Calculated properties

Compound; Symmetry; System; Method; Calculated band gap [eV]; experiment
KS; P63/mmc; -; DD-RSH-CAM; 4.27; -
Cs₂YLuS₄ (cesium yttrium lutetium sulfide); P-3m1, No. 164; -; HSE12; 3.42; -
Sn₂SiN₄; P2₁/m, No. 11; -; MVS; 2.10; -
Li₂AlBSe₄; I-4, No. 82; -; HSE06 hybrid DFT; 3.51; -
Mg5Hg3S8; P3m1; -; r2SCAN meta-GGA; 1.07; -
Zn3Ta2O8; Cmce; -; DD-RSH-CAM+SOC; 6.84; Zn3Ta2O8 (C2/c): band gap = 4.5 eV (powder, UV-Vis diffuse reflectance)
Pt-Ag compound PtAg₃; Pm-3m, No. 221; +1% [001] uniaxial strain; vdW-DF2; 0.00; -
Ga₂Al₃P₃As₂; Imm2, No. 44; external pressure of 3 GPa; HSE06 hybrid DFT; 2.07; -